Calculated properties

1. Ga2Al3N5 in I-4m2, #119: hybrid DFT (HSE06) a-axis length 3.127 angstrom, c lattice constant 22.05 angstrom
2. Ga7Te10 in R32: PET-OMat-S (machine-learned potential) ΔEf -0.34 eV atom⁻¹; vs measured: formation enthalpy -958 kJ/mol (relying on a tabulated enthalpy of Ga₂Te₃, at 298 K, by the electromotive force method)
3. Hg2Mg3Se3Te2 in Cm: DFT (r2SCAN) strong optical absorption onset E_onset at 10 μm⁻¹ 2.249 eV, spectral reflectance at 589 nm 24.47 %, index of refraction n for 589 nm light 2.888, Im(ñ) at 589 nm 0.423, index of refraction n for 193 nm light 2.101, Im(ñ) at 193 nm 1.710
4. MgZn3SeTe3 in Pmm2, neutral Mg interstitial, 32-atom cell: hybrid DFT (HSE06) maximum host-atom displacement 2.659 angstrom